Computed values

Cd<sub>2</sub>GeO<sub>6</sub>Sn in R3, no. 146 was studied in HSE06@PBE, where its theoretical minimum direct band gap equals 2.079 eV. Within r²SCAN+D4, As<sub>2</sub>GaIn<sub>2</sub>P in Cm, no. 8 (biaxial ε<sub>∥</sub> = +1%, (001) plane) is found to have a ΔE vs. the undeformed cell of 1.807 meV per atom and a mean in-plane stress (negative in compression) of 1.135 GPa. Within HSE06@PBE, cristobalite-type BO<sub>4</sub>P in I-4, no. 82 (in the unit cell of BAsO<sub>4</sub>) is found to have a theoretical band-gap energy of 9.05 eV. Within GFN1-xTB (tight binding), Ge<sub>6</sub>Si<sub>5</sub>Sn in C2, no. 5 is found to have an aggregate compressional wave velocity V<sub>P</sub> of 5.527 km s⁻¹, an isotropic aggregate V<sub>S</sub> of 2.983 km s⁻¹ and a Debye temperature Θ<sub>D</sub> from the average sound velocity of 344.9 K. BaHf<sub>2</sub>O<sub>5</sub> in C2/m, no. 12 (+2.25% axial strain along [010] at fixed cross-section) was studied in HSE06@PBE, where its theoretical minimum direct band gap equals 5.487 eV. cubic BaO<sub>3</sub>Sn (+3% (111) biaxial strain, out-of-plane dimension fixed) was studied in PBE, where its ΔE vs. the undeformed cell equals 23.06 meV per atom and its mean in-plane stress (negative in compression) equals 8.149 GPa. Within PBE, Mo<sub>3</sub>Nb in P-1, no. 2 is found to have a DOS within ~0.4 eV of E<sub>F</sub> of 0.529 states/eV per atom. Within PBEsol, Al<sub>3</sub>AsP<sub>2</sub> in Imm2, no. 44 is found to have a theoretical band-gap energy of 1.34 eV. ordered Mg<sub>0.5</sub>Zn<sub>0.5</sub>O in P-4m2, no. 115 (+1.8% shear, axes [100] and [001]) was studied in LDA, where its lowest Γ-point phonon frequency excluding acoustic modes (imaginary reported as negative) equals 185.3 1/cm, its mean clamped-ion dielectric constant equals 3.709 and its n<sub>∞</sub> (orientational average) equals 1.926. HfWV2Si4 in Pm was studied in PET-OMat-S (machine-learned potential), where its lowest Γ-point phonon frequency excluding acoustic modes (imaginary reported as negative) equals 124.3 1/cm. O<sub>6</sub>RuSr<sub>2</sub>Zr in P4/mmm, no. 123 was studied in WC (remark: not the ground state), where its DOS within ~0.2 eV of E<sub>F</sub> equals 0.340 states/eV per atom, its spin polarization around the Fermi energy equals -14.64 % and its largest local spin magnetic moment μ<sub>spin</sub> equals 1.153 Bohr magnetons. When O4SiZr (I41/amd) is measured, the volume is 10.90 Å³/atom (diffraction). Within PBE+D3(BJ)-ATM, O<sub>4</sub>SiZr in P2<sub>1</sub>/c, no. 14 is found to have a V/N of 10.1 Å³/atom. A sheet of PdTe2 (+2% biaxial strain in its plane) was studied in r²SCAN, where its IP equals 5.38 eV. CuLi<sub>3</sub>Ni<sub>4</sub>O<sub>8</sub> in C2/m, no. 12 was studied in PBE+U, where its formation energy from the elements equals -1.41 eV per atom. Within vdW-DF-C09, Ga<sub>2</sub>In<sub>2</sub>Se<sub>3</sub>Te in Fmm2, no. 42 (+1.8% shear, axes [010] and [001]) is found to have a theoretical band-gap energy of 0.00 eV. Within HSE06@PBE, an isolated sheet of Se<sub>2</sub>W (in the unit cell of WS<sub>2</sub>) is found to have a CBM depth below vacuum of 3.21 eV. cubic Si<sub>2</sub>Sr was studied in r²SCAN, where its G<sub>VRH</sub> equals 35.21 GPa, its polycrystalline Young's modulus (Hill) equals 89.10 GPa, its single-crystal elastic constant C11 equals 91.50 GPa, its single-crystal elastic constant C12 equals 49.19 GPa, its single-crystal elastic constant C44 equals 49.53 GPa and its ν (Hill average) equals 0.265. NbSi<sub>2</sub>V in Pmmm, no. 47 was studied in optB88-vdW, where its DOS within ~0.2 eV of E<sub>F</sub> equals 0.658 states/eV per atom. An isolated sheet of Cl<sub>4</sub>NOSc<sub>4</sub> was studied in PBE (remark: doubtful), where its electron work function equals 4.30 eV. Sr2HfZrO6 in P4/mmm was studied in PBEsol, where its V/N equals 13.9 Å³/atom. Within PBE, CoFe<sub>2</sub>Pd in P4/mmm, no. 123 (biaxial ε<sub>∥</sub> = -1.5%, (001) plane) is found to have a magnetization M of 1.92 μ_B/atom. BiNbSe<sub>4</sub> in P-6m2, no. 187 (biaxial ε<sub>∥</sub> = -3.6%, (0001) plane) was studied in PBE+D3(BJ), where its out-of-plane strain ε<sub>⊥</sub> for the (0001) orientation equals 2.436 %. N<sub>2</sub>TaV in P3m1, no. 156 (-3% axial strain along [0001] at fixed cross-section) was studied in LDA, where its DOS within ~0.4 eV of E<sub>F</sub> equals 0.542 states/eV per atom. Within WC, Ga<sub>3</sub>Li in Pm-3m, no. 221 (in the unit cell of Ga<sub>3</sub>Ge) is found to have a theoretical band-gap energy of 0.00 eV.